Simulation summary

Calculations on the TiRuRhIn (110) surface [F-43m, No. 216] (film 4.4 angstroms in thickness) with DFT (PBEsol) yield a work function of 4.64 eV. With DFT (PBEsol), we obtain for NbPd3 [P6_3/mmc, No. 194] a volume of 15.0 Å³ per atom. Experiment gives NbPd3 (I4/mmm) a volume of 14.90 Å³/atom (diffraction). With HSEsol, we obtain for HfZr2MoN4 [P3m1, No. 156] a density of states within about 0.4 eV of the Fermi level of 0.398 states/eV per atom. With DFT (PBEsol), we obtain for Si substituting for As in In2AlN2As [P3m1] (1 in 4) a density of states within about 0.4 eV of the Fermi level of 0.123 states/eV per atom. With DFT (r2SCAN), we obtain for the (10-10) surface of BaTiBi3 [P63/mmc] (13.0 Å film) a work function of 3.64 eV. Calculations on La4Ni4FeRu3Al8 [I-42m, No. 121] with SevenNet-l3i5 (machine-learned potential) yield an energy of formation of -0.53 eV per atom. With DFT (PBEsol), we obtain for GdTi2Ir2 [Fmmm] a bulk modulus of 155 GPa. With DFT (r2SCAN), we obtain for the Y2PtAg (110) surface [P4/mmm, No. 123] (film 5.0 angstroms in thickness) a work function of 3.09 eV. Calculations on the AuAlS2 (001) surface [C2/c, No. 15] (film 11.7 angstroms in thickness) with r²SCAN+SOC yield a surface energy of 0.37 J/m². With MACE-MPA-0 (machine-learned potential), we obtain for the (100) surface of Pb3Sn2SeTe4 [Imm2] (6.7 Å film) a surface energy of 0.36 J/m². With rMS-RPBEl, we obtain for neutral Au on the Sc site (AuSc) (14-fold site) in MgSc3Au2 [P4/mmm, No. 123] (54-atom simulation cell) a density of states within about 0.4 eV of the Fermi level of 0.717 states/eV per atom. Calculations on the AuAg5 (10-10) surface [P-62m, No. 189] (film 12.9 angstroms in thickness) with PET-OMat-S (machine-learned potential) yield a surface energy of 0.83 J/m².